Computed values

| Formula | Space group | Method | Remark | Volume [Å³ per atom] | experiment |
|---|---|---|---|---|---|
| monoclinic HfTiGe₂Si₂ | C2, No. 5 | PET-OMAD-S (machine-learned potential) | - | 16 | - |
| SnPbGe2Si20 | P1 | GFN1-xTB (tight binding) | - | 23 | - |
| trigonal GeSSe | P3m1, No. 156 | r2SCAN+D3(BJ) | - | 21 | - |
| Ti₂AlC MAX phase | - | DFT (PBEsol) | - | 14 | - |
| cubic Sn₇Ge | P4̄3m, No. 215 | DFT-LDA | - | 32 | - |
| rhombohedral SnPbSi₆ | R3m, No. 160 | DFT (PBE) | - | 24 | - |
| monoclinic Fe₂TeSO₈F₂ | C2, No. 5 | SevenNet-0 (machine-learned potential) | not the ground state | 14 | - |
| orthorhombic titanium orthosilicate (TiSiO₄) | Cmmm, No. 65 | DFT (PBEsol) | - | 9 | - |
| rock-salt strontium sulfide | - | SevenNet-l3i5+D3(BJ) (machine-learned potential) | - | 27 | volume = 27.26 Å³/atom (diffraction) |
| tetragonal CdInGaSe₄ | I4̄, No. 82 | DFT-LDA | - | 25 | - |
| orthorhombic Ga₄P₂NAs | Ima2, No. 46 | DFT (PBEsol) | - | 18 | - |
| tetragonal YSc₂InN₄ | I4/mmm, No. 139 | PET-MAD-S 1.6 (machine-learned potential) | - | 13 | - |
| trigonal zirconium ditelluride (ZrTe₂) | P3̄m1, No. 164 | PBE+D3(BJ) | - | 28 | - |
| tetragonal Pb₄SnS₃Te₂ | I4mm, No. 107 | PET-OMAD-S (machine-learned potential) | - | 28 | - |
| Na3BiO4 | I-42m | MACE-MPA-0 (machine-learned potential) | - | 18 | Na3BiO4 (P2/c): volume = 13.08 Å³/atom (diffraction) |
| HfTi2SnO8 | Imm2 | r2SCAN meta-GGA | - | 11 | - |
| orthorhombic Ti₂PtPdSi₂ | Pmn2₁, No. 31 | DFT (PBE) | - | 15 | - |
| tetragonal Zn₄TeSeS₂ | P4̄2m, No. 111 | Stillinger-Weber (force field) | - | 23 | - |
| monoclinic Hf₆CN₅ | C2/m, No. 12 | r2SCAN meta-GGA | - | 12 | - |
| trigonal CsTlTiF₆ | P3m1, No. 156 | SevenNet-0 (machine-learned potential) | - | 19 | - |
| LaCu4Ni | Cmmm | optB86b-vdW | - | 15 | - |
| tetragonal Ta₂Fe₂BiSb | P4̄m2, No. 115 | MACE-MPA-0 (machine-learned potential) | - | 17 | - |
| trigonal Ge₂Sc₂Se₅ | P3̄m1, No. 164 | rev-vdW-DF2 | - | 23 | - |
| rhombohedral GdEuO₂ | R3m, No. 160 | MACE-MPA-0 (machine-learned potential) | - | 20 | - |